rev-vdW-DF2 predicts that orthorhombic ordered MoS1.5Se0.5 [Imm2] has a theoretical band gap of 0.82 eV. In the lab, MoS1.5Se0.5 (alloy, P63/mmc) shows an optical gap of 1.79 eV (1 layer, photoluminescence).
SevenNet-0 (machine-learned potential) gives tetragonal O2V [I4/m] (remark: doubtful: it relaxed to a cell whose proportions differ from the given one's by over 8%) a volume of 12.6 Å³ per atom. When O2V (P21/c) is measured, the volume is 9.84 Å³/atom (diffraction).
r²SCAN+D3(BJ) predicts that wurtzite MgTe [P63mc] (+1.2% (0001) biaxial strain) has a volume of 33.6 Å³ per atom. Experiment gives unstrained MgTe (P63mc) a volume of 33.00 Å³/atom (diffraction).
r²SCAN predicts that monoclinic ordered PdSi0.25Ge0.75 [Pm] (external pressure of 5 GPa) has a longest distance from Ge to its first shell of neighbours of 2.859 Å and a change in volume of -3.200 %.
PBE gives cubic H3MnNa [Pm-3m] (+0.75% (111) biaxial strain) (remark: not the ground state; doubtful: it includes the strain energy of another functional's geometry) an energy relative to the unstrained cell of -1.210 meV/atom.
r²SCAN+D3(BJ) predicts that trigonal Hg2O5SnSr [P3m1] has a volume of 13.7 Å³ per atom.
GFN1-xTB (tight binding) gives orthorhombic ordered W0.75Mo0.25S2 [Imm2] (+0.75% shear, axes [100] and [010]) a hole mass (harmonic mean over directions) of 1.014 m_e.
PBE+D3(BJ) predicts that monoclinic LuS2Se2Ta [Pm] (using the InTaS2Se2 cell parameters) (remark: doubtful) has a density of states within about 0.2 eV of the Fermi level of 0.122 states/eV per atom.